First-principles data

Formula, Space group, Case, Functional, Remark, Result, observed
tetragonal LaC2, I4/mmm, -, GGA-PBEsol, -, density ρ 5.473 g cm⁻³; nearest-neighbor distance averaged over all atoms 1.735 Å; unit-cell parameter a 3.891 Å; length of lattice vector c 6.529 Å; ⟨d⟩ from the La site to its 10 NNs 2.785 Å, "density = 5.3 g/cm³ (C11 type, tetragonal), a = 3.935, c = 6.575 Å (powder diffraction)"
Nb-Co-Al compound NbCo4Al, F-43m, -, GGA-PBEsol, -, Hill-averaged Poisson ratio 0.316; longitudinal acoustic velocity (polycrystalline average) 6.713 km/s; vt (polycrystal) 3.485 km/s; θD from elastic constants 510.4 K, -
Nb-Ni compound Nb2Ni, P63/mmc, -, r²SCAN, -, density ρ 8.714 g cm⁻³; nearest-neighbor distance averaged over all atoms 2.618 Å; unit-cell parameter a 4.524 Å; length of lattice vector c 5.257 Å; ⟨d⟩ from the Ni site to its 8 NNs 2.733 Å, -
Hf2TiSe3Te3, P3m1, +4.5% uniaxial strain parallel to [11-20], r2SCAN+D3(BJ), -, ⟨ε⊥⟩ -0.901 %, -
wurtzite-kesterite Ag2ZnSiS4, -, -1% uniaxial strain parallel to [001], MACE-MPA-0 (machine-learned potential), -, average volume per atom 21.4 Å^3/atom, -
Ta-Ni-Sn compound TaNi6Sn, P4/mmm, at the lattice parameters of TaPt6Sn, LDA, -, N(E) within ~0.2 eV of EF 0.751 states/eV per atom, -
InBN2, P-4m2, -0.75% biaxial strain in the (110) plane, r²SCAN, -, unit-cell parameter a 2.934 Å; length of lattice vector c 4.625 Å; density ρ 6.409 g cm⁻³; nearest-neighbor distance averaged over all atoms 1.780 Å; minimum distance from In to its nearest neighbors 2.107 Å; maximum first-shell bond length around indium 2.107 Å, -
Mn-Ni-Ga compound MnNi3Ga2, P-3m1, -, r²SCAN, -, average volume per atom 12.0 Å^3/atom, -
Cd2GeSiN4, I-4, -, r2SCAN+D3(BJ)-ATM, without LO-TO splitting, highest phonon wavenumber at q = 0 (without LO–TO splitting) 865 cm⁻¹, -
Li4OBr2, I4/mmm, "ε = +2.25% along [110], all other strain components zero", LAK, -, "ΔE vs. the undeformed cell 1.671 meV atom⁻¹; uniaxial stress (+ tensile, − compressive) 1.606 GPa", -
Ti-Al compound TiAl5, Amm2, -, EAM (force field), -, average volume per atom 17.3 Å^3/atom, -
ordered AlP0.5As0.5, P3m1, -, HSE, -, calculated energy gap 2.42 eV, -
Y-Cu-Zn compound YCuZn, Cmcm, -, GGA-PBEsol, -, ΔHf -0.31 eV atom⁻¹, -
Cu6AuAl, P-6m2, -, r²SCAN, doubtful, N(E) within ~0.2 eV of EF 0.235 states/eV per atom, -
Mo-Ru-Co compound MoRu4Co, R3, "(0001) biaxial strain, ε∥ = +1.6%, ε⊥ = 0", GGA-PBEsol, without LO-TO splitting, highest phonon wavenumber at q = 0 (without LO–TO splitting) 239 cm⁻¹, -
Rb2KNaPt2C4, Cm, -, GGA-PBEsol, doubtful, static dielectric constant ε0 15.2, -